Computed values

HSE06 predicts that CsAu(OH)2 (#1) has a calculated electronic band gap of 4.79 eV.

r2SCAN gives Cr2Ir2C (#166) a ρ_calc of 14.58 g cm⁻³, an energy above the lowest-energy combination of other phases of 123 meV per atom, a cohesive energy of the solid of 5.84 eV per atom and a D(E_F) of 0.58 per eV per atom.

r2SCAN predicts that Sr2BiTaO6 (Cmc21) has an electron density-of-states effective mass of 2.59 mₑ, a m*_e along the lightest axis of 0.45 mₑ, a largest principal value of the conduction-band effective mass tensor of 11.92 mₑ, a CB to CB+1 separation ΔE at the CBM k-point of 1.10 eV, a hole DOS mass of 6.12 mₑ and a minimum eigenvalue of the hole effective-mass tensor of 2.00 mₑ.

r²SCAN+D4 predicts that mercury(I) bromide (HgBr) (#139) has a ρ_calc of 7.59 g cm⁻³ and an energy above the lowest-energy combination of other phases of -65 meV per atom. Measurements on it find a density of 7.51 g/cm³.

a learned potential, quasi-harmonic to first order, on a structure that the potential relaxed and DFT didn't gives beta-chromium oxide hydroxide (#31) a MLIP-predicted CLTE at T = 300 K, averaged over the three axes of 5.8 10⁻⁶/K, an average linear CTE (300–1000 K, MLIP) of 7.9 10⁻⁶/K, an average Grüneisen parameter at 300 K from a machine-learning potential of 1.11, a thermal pressure coefficient αK_T at 300 K (MLIP) of 3.25 MPa/K, a MLIP-predicted coefficient of thermal expansion α_a at 300 K of 4.5 10⁻⁶/K and a coefficient of thermal expansion in the b direction at 300 K calculated with a machine learning interatomic potential of 7.4 10⁻⁶/K. In the lab, it shows a linear thermal expansion coefficient of 11 10⁻⁶/K (300 to 700 K, synchrotron X-ray diffraction).

r2SCAN gives PrRuGe (#129) an atomic volume of 21.5 Å3/atom.

Slack's formula on r²SCAN's elastic constants predicts that BiAuO3 (#62) has a κ_L (Slack, 300 K) of 1.8 W/m·K.

r²SCAN+D4 predicts that LiI3 (#155) has an electron density-of-states effective mass of 2.06 mₑ, a minimum interband spacing to the next-higher band over near-edge electron states of 0.03 eV, a m*_e along the lightest axis of 0.17 mₑ, a largest principal value of the conduction-band effective mass tensor of 0.56 mₑ, a CB to CB+1 separation ΔE at the CBM k-point of 0.08 eV and a hole DOS mass of 3.67 mₑ.